- bcc Cs: r²SCANh a 6.276 Å; vs observed: a = 6.05 Å (50 K)
- monoclinic OsGe2 [No. 12], on the r2SCAN structure: RPA cohesive energy per atom 5.54 eV/atom